First-principles data

Formula & Symmetry & System & Theory & Elastic stiffness c33 [GPa] & Elastic stiffness c44 [GPa] & Elastic stiffness c66 [GPa] & lab value \\
\hline
BaV2O6·H2O & P2_12_12_1 & - & DFT-r2SCAN & 32.7 & 15.3 & 27.1 & - \\
α-MoSi2 & I4/mmm & - & optB88-vdW & 464 & 181 & 178 & C33 514 GPa (C11b, single crystal, 0 K values), C44 204.2 GPa, C66 200 GPa (C11b, single crystal, 0 K values) \\
rocksalt TmTe & Fm-3m & 4f states included as valence states & B3LYP & 80.6 & 20.1 & 20.1 & C44 18.6 GPa \\
rock-salt EuSe & Fm-3m & - & optB88-vdW & 127 & 22.4 & 22.4 & C44 22.8 GPa (cubic, 77 K) \\